1. LaGaSb2 (C2221), (110) surface, 12.8 Å film: PET-OMat-S (machine-learned potential) surface energy γ 0.76 J/m^2
2. CdHgTe2 (R3m), Au substituting for Hg, 1 in 7: DFT (PBE) substitution energy 0.62 eV
3. Bi4Sb2Te9, 2D sheet: r2SCAN meta-GGA lattice constant a 4.364 angstrom, b-axis lattice constant 11.58 angstrom, out-of-plane distance between the outermost atoms 7.561 angstrom
4. alpha-cristobalite silica(100) surface, thickness t = 7.6 Å: r2SCAN+D3(BJ) (remark: doubtful: it includes the strain energy of another functional's geometry) surface energy γ 0.61 J/m^2 [lab value: SiO2 (amorphous): mean surface energy 0.26 J/m² (296 K, total surface energy (enthalpy), heat of solution)]
5. Hf3S3Te2Se, sheet: revTPSS conduction band minimum below the vacuum level 4.79 eV
6. ZrPtSi2 (Pmn2_1), Zn dopant on a Pt site, substituted fraction x = 1/8: r2SCAN meta-GGA (remark: doubtful: it includes the strain energy of another functional's geometry) substitution energy 2.22 eV
7. Ni2Si (Pnma), (100) surface, 7.4 Å film: revPBE density of states within about 0.2 eV of the Fermi energy 0.653 states/eV per atom
8. zirconium silicon sulfide (ZrSiS) (P4/nmm): BLYP cell volume per atom 18.2 Å3/atom [lab value: volume 16.86 Å³/atom (diffraction)]